DFT results

orthorhombic LaYSi2 (Cmcm) was studied in r²SCAN, where its volumetric mass density equals 4.92 g/cm³, its formation energy with respect to competing phases equals 11 meV atom⁻¹, its cohesive energy (E_coh) equals 5.19 eV atom⁻¹ and its N(EF) equals 0.69 per eV per atom.

Within GGA-PBEsol, cubic Ti3InB (Pm-3m) is found to have a net spin moment of 0.0 μB per atom.

In experiments on CaCN2 (R-3m), the volume is 14.54 Å³/atom (diffraction). Within PBEsol, at 300 K with vibrations, rhombohedral CaCN2 (R-3m) is found to have a PBEsol volume at 300 K including vibrational effects of 14.46 Å^3/atom.

Li3NbS4 (P-43m) was studied in r2SCAN+rVV10, where its ω_max(Γ) without LO-TO splitting equals 491 cm-1, its Raman shift of the strongest line from 120 to 400 cm⁻¹ equals 204 cm-1, its differential Raman cross-section per unit volume of the most intense peak between 120 and 400 cm⁻¹ equals 397.6 10⁻⁹ per cm and steradian, its differential Raman cross-section per unit volume summed over all non-LO lines between 120 and 400 cm⁻¹ equals 489.6 10⁻⁹ per cm and steradian and its fraction of the full spectrum's integrated Raman intensity due to the strongest line from 120 to 400 cm⁻¹ equals 52 %.